Formula, Space group, System, Functional, Remark, Result, measured
AgCrS2, R3m, spins ferromagnetic, DFT-PBEsol, -, length of lattice vector a 3.475 Å; cell parameter along the c axis 19.99 Å; crystallographic density D_x 5.338 g/cm^3; nearest-neighbor distance averaged over all atoms 2.374 Å, "AgCrS2 (R3m): a = 3.488, c = 20.414 Å (4 K, diffraction)"
gray arsenic, -, +1.2% uniaxial strain along [1-100], PBE+D4, without LO-TO splitting, highest phonon wavenumber at q = 0 (without LO–TO splitting) 235 cm^-1, "unstrained As (R-3m): highest zone-centre phonon = 257 cm⁻¹ (A1g mode, crystalline arsenic, Raman)"
K₅NCl₂, P4/mmm, -, DFT-PBE, doubtful, N(E) within ~0.2 eV of E_F 0.223 states/eV per atom, -
Ca2ZrTiO6, P4/mmm, -, SevenNet-0 (machine-learned potential), -, ΔE_f -3.1 eV atom⁻¹, -
AlB₂P₃, Cmcm, -, rev-vdW-DF2, -, volume per atom 18 Å3/atom, -
MgCa₃F₈, Cmmm, -3% biaxial strain in the (010) plane, r2SCAN+rVV10, -, calculated bandgap 7.2 eV, -
BaZnGeSb2, P-6m2, -, TPSS, -, N(E) within ~0.2 eV of E_F 0.157 states/eV per atom, -
Ta3NbS8, -, "sheet, +1% biaxial strain in its plane", DFT-PBEsol, -, nearest-neighbor distance averaged over all atoms 2.464 Å; out-of-plane distance between the outermost atoms 3.114 Å; d_min(S–first shell) 2.458 Å; maximum first-shell bond length around sulfur 2.485 Å, -